Calculated properties

compound, symmetry, case, method, volume [Å³ per atom], experiment
Ag2 I2 Li2 O1, I4/mmm, -, PBEsol+D3, 20.4, -
pyrite-type ruthenium disulfide, Pa-3, relaxed from P1, PET-OMat-S+D3(BJ) (machine-learned potential), 14.6, volume = 14.72 Å³/atom (diffraction)
ordered ZnS0.5Se0.5, P-4m2, -, DFT (PBE), 22.3, -
AuGaAl, F-43m, -, DFT (PBEsol), 18.2, -
N2 Nb1 Zr1, R-3m, -, PET-OMAD-S (machine-learned potential), 11.1, -
MnCoAl2, P4/mmm, -, DFT-LDA, 11.5, -
zinc-blende iron mononitride, F-43m, (001) in-plane biaxial strain of +1%, PET-OMat-S (machine-learned potential), 9.5, unstrained FeN (F-43m): volume = 9.99 Å³/atom (diffraction)
ordered Ta0.5Nb0.5P, Imm2, +1% [010] uniaxial strain, DFT (PBEsol), 15.6, -
Al2 La1 O6 Y1, I-42m, at 1.5 gigapascals, DFT (PBE), 10.7, -
Ga5 In1 Se6, Cm, -, PET-MAD-S 1.6+D3(BJ) (machine-learned potential), 25.2, -
gallium antimonide-I, -, -, DFT (PBE), 30.0, -
Nb1 O4 Ru1, Cmmm, -, MACE-MPA-0 (machine-learned potential), 11.7, -
rock-salt YBi, Fm-3m, -, CHGNet 0.3.0 (machine-learned potential), 32.0, -
C15 CaAl2, Fd-3m, +1% biaxial strain in the (001) plane, DFT-LDA, 20.4, unstrained CaAl2 (Fd-3m): volume = 21.49 Å³/atom (diffraction)
Al2 As3 Ga1, P3m1, (11-20) in-plane biaxial strain of +2%, PET-OMAD-S (machine-learned potential), 23.5, -
ordered Sc0.25In0.75N, Pm-3m, -2.4% [111] uniaxial strain, DFT (PBE), 12.5, -
Ge4 Mo3 Si4 V1, Imm2, -, SevenNet-0 (machine-learned potential), 14.3, -
rock-salt indium nitride, -, -, DFT (PBEsol), 12.5, InN (P63mc): volume = 15.39 Å³/atom (diffraction)
Ba1 Mn2 Sb2, I4/mmm, -, DFT (PBEsol), 25.3, -
Mg1 O3 Zn2, P63mc, +1.6% [1-100] uniaxial strain, DFT (PBEsol), 11.9, -
B1 Ga1 N1 P1, P-6m2, -, optB86b-vdW, 15.7, -
ordered Hf0.4Zr0.6O2, R-3m, -3% [0001] uniaxial strain, DFT (PBE), 11.0, -
Al1 In1 N3 Sc1, I4mm, -, DFT (PBE), 11.2, -
Ge3Si, P3m1, -, DFT (PBEsol), 22.0, -
Ge1 Pb1 Sn4 Te6, C2/m, -, r2SCAN meta-GGA, 31.8, -
Al2 Ta1 Ti1, Amm2, (010) in-plane biaxial strain of +1%, PET-MAD-S 1.6 (machine-learned potential), 16.5, -
La1 Lu1 O6 Sc2, R32, -, DFT (PBEsol), 12.5, -
Cs2MnTe2, Ibam, -3% uniaxial strain along [010], r2SCAN meta-GGA, 44.1, unstrained Cs2MnTe2 (Ibam): volume = 43.20 Å³/atom (diffraction)
Ge1 Sb2 Se2 Te2, R-3m, -, rVV10, 28.8, -
lithium aluminum disulfide, P3m1, (0001) in-plane biaxial strain of -1.5%, PET-OMat-S (machine-learned potential), 19.7, -
Al2 As2 Ga1 P1, P3m1, (0001) in-plane biaxial strain of +2.25%, rSCAN, 22.8, -
zirconium diselenide, P-3m1, -, MACE-MPA-0+D3(BJ) (machine-learned potential), 24.6, -